| Crystal | Symmetry | Case | Functional | Remark | Result | experiment |
|---|---|---|---|---|---|---|
| K₃InCl₆ | Fm3̄m | at 3 GPa | r²SCAN | - | electron effective mass 0.50 electron masses | - |
| TiVCSn | P3m1 | at 12 GPa | GGA-PBEsol | - | magnetic moment 0.07 μB per atom | - |
| Ta3VS10 | P4mm | - | PET-OMat-S (machine-learned potential) | - | lowest optical phonon at the zone centre (negative if imaginary) -115.8 cm⁻¹ | - |
| WMo₂ReS₈ | Pmm2 | - | GFN1-xTB (tight binding) | doubtful: it relaxed to a cell whose proportions differ from the given one's by over 8%; without LO-TO splitting | highest zone-center phonon 424 cm⁻¹ | - |
| RuCoNi2Ge4 | Pm | +3% biaxial strain in the (001) plane, other dimensions held | optB86b-vdW | - | theoretical band gap 0.00 eV | - |
| VBr₂ | P3̄m1 | - | LDA | not the ground state | elastic constant C44 9.02 GPa; largest spin moment on one atom 3.122 μB; Poisson's ratio (Hill average) 0.274 | - |
| ordered Cd₀.₅Zn₀.₅S | P3m1 | +3% biaxial strain in the (0001) plane | GGA-PBE | - | lowest optical phonon at the zone centre (negative if imaginary) 38.14 cm⁻¹ | - |
| CdHg₆Se₃Te₄ | R3m | - | PET-OMat-S (machine-learned potential) | without LO-TO splitting | highest zone-center phonon 157 cm⁻¹ | - |
| PtPdZn₂ | Pmmm | -1% biaxial strain in the (001) plane | GGA-PBEsol | - | theoretical band gap 0.00 eV | - |
| ordered Hf₀.₂₅Ti₀.₇₅O₂ | C222 | - | HSE | - | theoretical smallest direct gap 3.770 eV | - |
| Fe₆SnGe₂Si₃ | P3m1 | - | r2SCAN+rVV10 | - | density of states within about 0.4 eV of the Fermi level 0.595 states/eV per atom; spin polarisation near the Fermi level -15.44 %; largest spin moment on one atom 2.066 μB | - |
| TaNbO4 | P21/c | -1.5% biaxial strain in the (010) plane | GGA-PBE | - | density of states within about 0.4 eV of the Fermi level 0.421 states/eV per atom; energy relative to the unstrained cell 4.514 meV/atom; mean in-plane stress, positive in tension -3.916 GPa | - |
| LuTaO₄ | P4̄m2 | at 2.5 GPa | SevenNet-l3i5 (machine-learned potential) | - | volume 11.0 Å³ per atom | LuTaO4 (P2/c) at ambient pressure: volume = 11.92 Å³/atom (diffraction) |
| ordered W₀.₂₅Mo₀.₇₅S₂ | Pmm2 | - | PET-OMAD-S+D3(BJ) (machine-learned potential) | - | lowest optical phonon at the zone centre (negative if imaginary) 37.70 cm⁻¹ | - |
| GeSi₂ | Cm | -2% uniaxial strain along [100] | PET-MAD-S 1.6 (machine-learned potential) | - | volume 20.8 Å³ per atom | - |
| Pd₂Si | P6̄2m | at 5 GPa | GGA-PBEsol | - | lattice constant a 6.444 Å; lattice constant c 3.390 Å; density 9.845 g/cm³; mean distance to the nearest neighbour 2.445 Å; shortest distance from Si to its first shell of neighbours 2.397 Å; longest distance from Si to its first shell of neighbours 2.608 Å | Pd2Si (C22, P-62m) at ambient pressure: a = 6.48, c = 3.42 Å; Pd2Si (P-62m) at ambient pressure: density = 9.6 g/cm³ |
| Co2AgAl | Fm-3m | - | GGA-PBEsol | - | density 8.406 g/cm³; mean distance to the nearest neighbour 2.531 Å; lattice constant a 5.845 Å; mean distance from the Ag site to its 8 nearest neighbours 2.531 Å | - |
| AlVN2H | P-6m2 | +2% biaxial strain in the (0001) plane | GGA-PBE | - | density of states within about 0.2 eV of the Fermi level 0.187 states/eV per atom; spin polarisation near the Fermi level -26.29 %; largest spin moment on one atom 1.002 μB | - |
| CsPbBr₃ | Pm3̄m | on the lattice of CsPbI3 | GGA-PBEsol | - | mean distance to the nearest neighbour 3.389 Å; mean distance from the Br site to its 2 nearest neighbours 3.130 Å | - |
| CsPbBrCl₂ perovskite | P4/mmm | - | GW (G0W0 from PBE) | - | theoretical band gap 2.88 eV | CsPbBrCl2 (alloy, Pnma): band gap = 2.88 eV |
| FePtPdNi | Pmmm | -0.75% biaxial strain in the (010) plane | LDA | - | volume 12.6 Å³ per atom | - |
| KAlF₄ | I4̄m2 | - | GGA-PBE | - | volume 16.8 Å³ per atom | KAlF4 (P4/mbm): volume = 13.05 Å³/atom (diffraction) |
| L12 Ni₃Pd | - | - | GGA-PBE | - | volume 12.1 Å³ per atom | - |
| Nb₂O₅ | Pmmn | - | GGA-PBEsol | - | lattice constant a 3.819 Å; lattice constant b 12.89 Å; lattice constant c 3.952 Å; density 4.536 g/cm³; mean distance to the nearest neighbour 1.860 Å; shortest distance from Nb to its first shell of neighbours 1.786 Å | Nb2O5 (phase not stated): density = 4.6 g/cm³ (given as specific gravity) |